Computed values

DFT (PBE) run on BaMgTi₂O₆ (R3m) (remark: without LO-TO splitting) finished: top zone-centre optical mode = 805 cm^-1
PBE+D3 run on Rb₂Zn₃GeAs₄ (C222), (001)-plane biaxial strain: +2% (remark: doubtful) finished: electronic density of states near the Fermi level (within about 0.2 eV) = 0.113 states/eV per atom
HSE03 run on cubic perovskite BaTiO₃, +3% strain applied along the [111] axis finished: theoretical energy band gap = 2.8 eV [expt.: unstrained BaTiO3 (Pm-3m): band gap 3.41 eV (thermal gap from high-temperature equilibrium conductivity (above 600 C), conductivity minimum vs PO2)]
DFT (PBE) run on Cu2Sb-type Mn₂Sb (remark: not the ground state) finished: net magnetic moment μ = 1.8 μ_B/atom [expt.: saturation moment per atom 0.633 μB]
DFT (PBEsol) run on ScNaSn (F4̄3m) (remark: without LO-TO splitting) finished: top zone-centre optical mode = 259 cm^-1
DFT (r2SCAN) run on In₃Ga₂AlAs₆ (P3m1) finished: m_e* = 0.04 m_0
vdW-DF-cx run on GeZrO₃ (Pm3̄m) finished: ν_H = 0.318, longitudinal wave speed c_L in a polycrystal = 7.161 km/s, aggregate shear-wave velocity V_S = 3.700 km/s, Debye temperature from elastic constants = 514.3 K
PBE0 run on normal spinel Mg₂TiO₄ (Fd3̄m) finished: theoretical lowest direct band-gap energy E_dir = 6.947 eV
rigid-ion Morse (force field) run on SnGe₂SiO₈ (Pm), -1.5% strain applied along the [010] axis finished: E_strain = 2.588 meV/atom, axial stress under uniaxial loading (tensile positive) = -5.723 GPa
DFT (PBE) run on TiCrAlC (P-3m1), -2% biaxial strain in the (0001) plane finished: a = 2.903 Å, unit-cell parameter c = 13.29 Å, ρ = 4.753 g/cm3, mean nearest-neighbour distance = 2.179 Å, minimum first-shell distance around Cr = 1.974 Å, d_max from Cr to its first coordination shell = 1.974 Å
DFT (PBEsol) run on ScInGa₂O₆ (R3) (remark: doubtful) finished: hole effective mass (harmonic mean over directions) = 1.894 m_0
DFT (PBE) run on zinc-blende CdS (F4̄3m) (remark: without LO-TO splitting) finished: top zone-centre optical mode = 217 cm^-1 [expt.: CdS (F-43m): highest zone-centre phonon 246 cm⁻¹ (film, 4.1 nm, 100 K, in situ resonant Raman)]